According to r2SCAN+D3(BJ)-ATM, rhombohedral In$_{4}$BN$_{2}$Sb$_{3}$ (R3m, no. 160) has an E$_{f}$ of 0.1 eV/atom.
According to r2SCAN+SOC, tetragonal Sc-Ta-Ag compound ScTa$_{3}$Ag$_{4}$ (I4mm, no. 107) has an E$_{f}$ of 0.2 eV/atom.
According to r2SCAN, Sc3Ru2Ir (P4/mmm) has an E$_{f}$ of -0.8 eV/atom.
According to HSE06, orthorhombic Sc-Au-Cu compound ScAuCu (Cmcm, no. 63) (remark: doubtful: it includes the strain energy of another functional's geometry) has an E$_{f}$ of -0.6 eV/atom.
At the PBEsol level, trigonal Cd$_{3}$Mg$_{3}$Se$_{5}$Te (P3m1, no. 156) shows an E$_{f}$ of -0.8 eV/atom.
According to HSE06, cubic Mg-Cu-Cd compound MgCu$_{2}$Cd (Fm$\bar{3}$m, no. 225) has an E$_{f}$ of -0.1 eV/atom.
According to r2SCAN+D3(BJ)-ATM, tetragonal silver zinc oxide (Ag$_{2}$ZnO$_{4}$) (I4$_{1}$/a, no. 88) (remark: doubtful: it includes the strain energy of another functional's geometry) has an E$_{f}$ of -0.5 eV/atom.
At the RPA@r2SCAN level, cubic boron arsenate (F$\bar{4}$3m, no. 216) shows an E$_{f}$ of -1.7 eV/atom.
At the r2SCAN+rVV10 level, C15b ZrNi$_{5}$ shows an E$_{f}$ of -0.3 eV/atom. When it is measured, the formation enthalpy is -210 kJ/mol, or -0.362 eV per atom.
According to r2SCAN, Sr6S5 (C2/m) has an E$_{f}$ of -2.2 eV/atom.
According to HSE06, CdZnTe2 (R3m) has an E$_{f}$ of -0.6 eV/atom.
At the BEEF-vdW level, monoclinic Ge$_{2}$Zn$_{3}$O$_{5}$ (Cm, no. 8) shows an E$_{f}$ of -1.3 eV/atom.
At the HSE06 level, tetragonal Ti-Ir-Co compound Ti$_{3}$IrCo$_{2}$ (P4/mmm, no. 123) (remark: doubtful) shows an E$_{f}$ of -0.7 eV/atom.
At the PBEsol+D3(BJ)-ATM+SOC level, tetragonal RbAgPo (P4/nmm, no. 129) shows an E$_{f}$ of -0.4 eV/atom.
At the HSE06 level, orthorhombic Cd$_{3}$Hg$_{2}$STe$_{4}$ (Imm2, no. 44) (remark: doubtful: it includes the strain energy of another functional's geometry) shows an E$_{f}$ of -0.5 eV/atom.
According to r2SCAN, orthorhombic Ti-Fe-In-Ga compound Ti$_{3}$Fe$_{6}$InGa$_{2}$ (Immm, no. 71) (remark: doubtful) has an E$_{f}$ of -0.1 eV/atom.